Computed values

Q: What does DFT-LDA give for ordered InP0.75Sb0.25 (Amm2, #38)?
A: The formation energy is -0.1 eV per atom.

Task: estimate the DFT (PBE) result for WTeO6 (P21/c, #14).
Answer: formation energy -1.3 eV per atom

Task: estimate the r2SCAN meta-GGA result for purple plague (AuAl2).
Answer: formation energy -0.5 eV per atom
Measurements on it find a formation enthalpy of -30.2 kcal/mol (298 K).

Q: What does DFT (PBEsol) give for SnSrTi2O6 (P4mm, #99)?
A: The formation energy is -2.8 eV per atom.

Q: What does r2SCAN meta-GGA give for LiBF4 (Cmcm, #63)?
A: The formation energy is -3.2 eV per atom.
Experiment gives LiBF4 (P3121) a formation enthalpy of -1838.4 kJ/mol (298 K).

Task: estimate the SCAN result for L21 CrRu2Al (remark: not the ground state; doubtful: it includes the strain energy of another functional's geometry).
Answer: formation energy -0.5 eV per atom

Q: What does DFT (PBE) give for HfSnZr2O6S2 (Fmm2) (remark: doubtful: it includes the strain energy of another functional's geometry)?
A: The formation energy is -2.5 eV per atom.

Q: What does SevenNet-l3i5 (machine-learned potential) give for K2CuPCl6 (Fm-3m, #225)?
A: The formation energy is -1.1 eV per atom.

Q: What does DFT (PBEsol) give for BaMn2As2 (I4/mmm, #139) (FM)?
A: The formation energy is -0.6 eV per atom.

Q: What does r2SCAN meta-GGA give for SrReO3 (P63mc, #186) (remark: doubtful: it includes the strain energy of another functional's geometry)?
A: The formation energy is -2.0 eV per atom.

Q: What does DFT (PBEsol) give for cubic perovskite BaGeO3 (optimized from Pm-3m input geometry)?
A: The formation energy is -2.3 eV per atom.

Q: What does PET-OMat-S (machine-learned potential) give for PtPdSn8 (C222, #21)?
A: The formation energy is -0.3 eV per atom.

Q: What does PBE+U give for YFeVO4 (P21/m, #11)?
A: The formation energy is -2.7 eV per atom.

Q: What does MACE-MPA-0 (machine-learned potential) give for alpha-cristobalite GeO2 (P41212, #92)?
A: The formation energy is -1.8 eV per atom.
In experiments on GeO2 (phase not stated), the formation enthalpy is -538 kJ/mol (298 K).

Task: estimate the DFT (PBEsol) result for NbTi3Si8 (Pmm2, #25).
Answer: formation energy -0.6 eV per atom

Task: estimate the PBE+U result for LiCuV3O7 (P21/m, #11).
Answer: formation energy -2.2 eV per atom

Task: estimate the DFT-LDA result for SrBaHf2O6 (Fm-3m, #225) (remark: doubtful: it includes the strain energy of another functional's geometry).
Answer: formation energy -3.7 eV per atom

Task: estimate the rev-vdW-DF2 result for LiCl (I4/mmm, #139).
Answer: formation energy -1.9 eV per atom
Experimentally, LiCl (Fm-3m) has a formation enthalpy of -409 kJ/mol, or -2.12 eV/atom (298 K, thermochemical tables).

Q: What does SCAN give for BiTi2SbO6 (Cm, #8) (remark: doubtful: it includes the strain energy of another functional's geometry)?
A: The formation energy is -2.2 eV per atom.

Task: estimate the LAK result for AlAsO4 (P3121, #152) (remark: doubtful: it includes the strain energy of another functional's geometry).
Answer: formation energy -2.3 eV per atom
When it is measured, the formation enthalpy is -1431.1 kJ/mol, or -2.4721 eV/atom (298.15 K).

Task: estimate the DFT (PBE) result for HfTi2SiO8 (Pm, #6) (remark: doubtful: it includes the strain energy of another functional's geometry).
Answer: formation energy -2.9 eV per atom

Task: estimate the DFT (PBE) result for Ta2NbGe6 (C222, #21).
Answer: formation energy -0.3 eV per atom

Task: estimate the DFT (PBE) result for CrFeAl12 (Amm2, #38).
Answer: formation energy -0.1 eV per atom

Task: estimate the DFT-LDA result for BiTaTe4 (P-6m2, #187) (remark: doubtful: it includes the strain energy of another functional's geometry).
Answer: formation energy -0.1 eV per atom

Task: estimate the r2SCAN meta-GGA result for Fe4B3 (C2/c, #15) (remark: doubtful: it includes the strain energy of another functional's geometry).
Answer: formation energy -0.2 eV per atom

Q: What does DFT (PBE) give for In2Ga4As5Sb (P3m1, #156)?
A: The formation energy is -0.2 eV per atom.

Q: What does DFT-LDA give for MgGe2SnSe5 (P3m1, #156)?
A: The formation energy is -0.4 eV per atom.

Task: estimate the SevenNet-0 (machine-learned potential) result for ordered Zr0.25Ti0.75O2 (Pmmm, #47).
Answer: formation energy -3.1 eV per atom

Q: What does DFT-LDA give for InB7N8 (Pmm2, #25)?
A: The formation energy is -0.7 eV per atom.

Task: estimate the PBE+D3(BJ) result for Sc2Sb2Se3Te3 (Cm, #8).
Answer: formation energy -0.8 eV per atom

Q: What does MACE-MPA-0 (machine-learned potential) give for InAlO3 (R-3, #148)?
A: The formation energy is -2.4 eV per atom.

Q: What does AM05 give for Mn2RhCoGe2 (P-6m2, #187)?
A: The formation energy is -0.3 eV per atom.